Computed values

formula & symmetry & system & theory & remark & result & experiment \\
\hline
GeSi$_{11}$ & P3m1, no. 156 & - & GGA-PBEsol & - & lattice constant a 3.838 Å; lattice constant c 19.04 Å; density 2.609 g/cm³; mean distance to the nearest neighbour 2.355 Å & - \\
W2Mo2S3Te5 & Pm & -3.6% biaxial strain in the (001) plane, other dimensions held & rev-vdW-DF2 & - & mean in-plane stress, positive in tension -8.474 GPa & - \\
spinel cobalt chromite & - & -0.8% equibiaxial strain in (001) & rigid-ion Morse (force field) & - & volume 10.5 Å³/atom & unstrained CoCr2O4 (Fd-3m): volume 10.34 Å³/atom (diffraction) \\
TaNbCN & P3m1, no. 156 & - & PET-OMat-S (machine-learned potential) & - & volume 11.3 Å³/atom & - \\
Pd$_{3}$Co$_{3}$Si$_{2}$Ge & Pm, no. 6 & - & GGA-PBEsol & - & calculated band gap 0.00 eV & - \\
indium gallium nitride (InGa$_{5}$N$_{6}$) & Cm, no. 8 & - & GGA-PBEsol & - & hole mass (harmonic mean over directions) 0.390 m_e & - \\
RbCuO & I4/mmm & - & SevenNet-0+D3(BJ) (machine-learned potential) & - & volume 21.4 Å³/atom & volume 22.04 Å³/atom (diffraction) \\
GeHfO$_{4}$ & P6$_{3}$mc, no. 186 & - & GGA-PBEsol & doubtful & hole mass (harmonic mean over directions) 3.027 m_e & - \\
PtSTe & Cm, no. 8 & - & GGA-PBEsol & - & density of states within about 0.4 eV of the Fermi level 0.299 states/eV per atom & - \\
wurtzite gallium nitride & P6$_{3}$mc, no. 186 & - & GGA-PBEsol & - & calculated smallest direct gap 1.912 eV & band gap 3.4 eV (bulk) \\
manganite (HMnO$_{2}$) & - & pressure: 8 GPa & HSE & - & magnetic moment 0.00 μB/atom & - \\
Fe4Co & I4/mmm & - & PET-OMat-S (machine-learned potential) & - & formation energy 0.09 eV/atom & - \\